Simulation summary

Crystal	Space group	Case	Method	Remark	Result	experiment
Cs2BaCl2Br2	I4/mmm	-	PBEsol	without LO-TO splitting	highest phonon wavenumber at q = 0 (without LO–TO splitting) 231 cm-1	-
Ti4MoCu3	P4/mmm	-	PBEsol	-	lattice parameter a 3.113 Å; crystallographic density Dx 6.896 g/cm3; mean distance to the closest neighbouring atom 2.647 Å	-
RbAgC2	P4/mmm	-	r2SCAN+D3(BJ)	-	minimum optical phonon frequency ω_min at the Γ point (imaginary modes negative) 42.36 cm-1; ⟨ε∞⟩ 3.215; n_avg (long-wavelength limit, mean over directions) 1.793; linear birefringence (e-ray index minus o-ray index) 0.454	-
EuLaZn3In	P3m1	-	HSE06	-	density of electronic states g(E) within roughly 0.2 eV on either side of the Fermi level 0.503 states/eV per atom; spin polarisation near the Fermi level -6.74 %; GH 23.32 GPa; E_Hill 58.82 GPa; C11 93.92 GPa; C12 24.18 GPa	-
Ga7P2As3Sb2	R3m	-	PET-MAD-S 1.6 (machine-learned potential)	-	E_f -0.36 eV per atom	-
Ca6ZrSe8	Fm-3m	-	r2SCAN+D3(BJ)-ATM	doubtful: it includes the strain energy of another functional's geometry	E_f -2.19 eV per atom	-
NbWS3Se	P3m1	-	HSE06+D3(BJ)	-	minimum optical phonon frequency ω_min at the Γ point (imaginary modes negative) 33.30 cm-1	-
Fr2CsAgF6	Fm-3m	-	PBEsol	-	average volume per atom 22.1 A^3/atom	-
cadmium(II) oxide	Pm-3m	-	PBEsol	-	average volume per atom 12.0 A^3/atom	CdO (Fm-3m): volume 12.94 Å³/atom (diffraction)
AuCuGa2O4	P-6m2	under an applied pressure of 16 GPa	r2SCAN+D4	-	average volume per atom 10.6 A^3/atom	-
AgCu2VSe4	P-42m	-	PBEsol	-	minimum optical phonon frequency ω_min at the Γ point (imaginary modes negative) 56.26 cm-1	-
InGa4P2Bi3	R3m	-	AM05	-	density of electronic states g(E) within roughly 0.2 eV on either side of the Fermi level 0.104 states/eV per atom	-
H2Pb2SOI2	Cm	-	r²SCAN	doubtful: it includes the strain energy of another functional's geometry	enthalpy of mixing ΔH_mix from the C2/m end members HPbOI and HPbSI 46.44 meV atom⁻¹	-
NaFeO6Br	P312	-	PBEsol	-	GH 11.15 GPa; E_Hill 31.63 GPa; C11 161.9 GPa; C12 147.1 GPa; C13 19.96 GPa; C33 52.04 GPa	-
Pd5Cd	Cmmm	-	r²SCAN	-	minimum optical phonon frequency ω_min at the Γ point (imaginary modes negative) 107.4 cm-1	-
In2Ga2P2SbAs	P2	-	PBEsol	-	GH 32.39 GPa; E_Hill 82.72 GPa; ω_max(Γ) of the simulation cell 310.1 cm-1; enthalpy of mixing ΔH_mix from the P2221 end members InGaPAs and InGaPSb 9.287 meV atom⁻¹; νH 0.277; Vickers hardness predicted by an empirical model 4.891 GPa	-
RbKLiAs	P21/m	-	r²SCAN	-	calculated Eg^dir 1.298 eV	-
roquesite (copper indium sulfide)	-	ε_biax = -3% in the (001) plane	PBEsol	-	strain energy Es 8.912 meV atom⁻¹; average in-plane normal stress (+ tensile, − compressive) -2.343 GPa	-
Ag2HfWO6	R-3	-	HSE06	-	calculated energy gap 3.10 eV	-
ScZr3C	Pm-3m	-	r²SCAN	-	crystallographic density Dx 5.488 g/cm3; mean distance to the closest neighbouring atom 2.513 Å; lattice parameter a 4.642 Å; mean C-site bond distance (CN = 6) 2.321 Å	-
stannite-type CZGS	-	ε_biax = -0.5% in the (001) plane	r²SCAN	-	minimum optical phonon frequency ω_min at the Γ point (imaginary modes negative) 82.65 cm-1	-
Bi4Te4SeS	P2/m	-	LDA (VWN)	doubtful: the gap is so narrow that the bands may be inverted	me* 0.07 m0	-
Ag4S3O3	P1	ε_biax = -2% in the (100) plane	PBEsol	-	minimum optical phonon frequency ω_min at the Γ point (imaginary modes negative) 74.88 cm-1	-
RhIr7	Fm-3m	-	BEEF-vdW	-	bulk modulus K 317 GPa	-